DFT results

LDA+SOC predicts that Al2CuGeTe5 (P3m1, No. 156) has a calculated electronic band gap of 0.00 eV. LDA gives Hf2O6PbSr (P4/mmm, No. 123) (at the lattice parameters of SrCaHf2O6) a calculated electronic band gap of 3.37 eV. PBEsol gives Br6Cs3Lu (Fm-3m, No. 225) an electron band mass of 0.37 m_e. optB88-vdW predicts that antifluorite Mg2Sn (Fm-3m) has a B0 of 41 GPa. In experiments on it, the bulk modulus is 41 GPa. PBEsol predicts that ClLi (P63mc, No. 186) (under +1.5% shear between [0001] and [11-20]) (remark: without LO-TO splitting) has a top zone-centre optical mode of 373 cm⁻¹. In experiments on ClLi (Fm-3m), the highest zone-centre phonon is 201 cm⁻¹ (film, far-infrared transmission). PBE gives orthorhombic Ba2In2O5 (ε_[001] = +0.5%, uniaxial) a distance from barium to the furthest atom in its first coordination sphere of 2.897 Å and an average strain perpendicular to the loading direction of -0.137 %. LDA gives NaNO2 (Imm2) (+1.6% uniaxial strain along [010]) a minimum optical phonon frequency ω_min at the Γ point (imaginary modes negative) of 148.1 cm⁻¹. WC gives GaInSb2 (P3m1, No. 156) ((0001) biaxial strain, ε = +2%) (remark: without LO-TO splitting) a top zone-centre optical mode of 198 cm⁻¹. BLYP predicts that Si5Sn (Imm2, No. 44) has a directionally averaged hole effective mass (harmonic mean) of 0.165 m_e. MACE-MPA-0 (machine-learned potential) predicts that Lu4HfO4Se4 (C2/m) has a B0 of 78 GPa. HSE06@PBE gives Ge2SSnTe2 (Cm, No. 8) (ε_[010] = +2%, uniaxial) a calculated electronic band gap of 0.76 eV. MACE-MPA-0 (machine-learned potential) gives GeHfO7Y2 (Cm, No. 8) a G_Hill of 35.91 GPa and a polycrystalline Young's modulus (Hill) of 97.16 GPa. PBE+U predicts that Co7Gd4Ge6 (Im-3m, No. 229) has a ΔEf of -0.49 eV per atom. RPBE predicts that La2LiRh2 (P4/mbm, No. 127) has a B0 of 61 GPa. HSE06@PBE gives I2MgO6 (P21, No. 4) (under +2.25% shear between [010] and [001]) a calculated direct band gap of 4.873 eV. PBE gives AgGaRe2 (P4/mmm, No. 123) (under 8 GPa pressure) a DOS near EF (about ±0.2 eV) of 0.825 states/eV per atom and a mean carrier speed at the Fermi energy of 4.509 10⁵ m/s.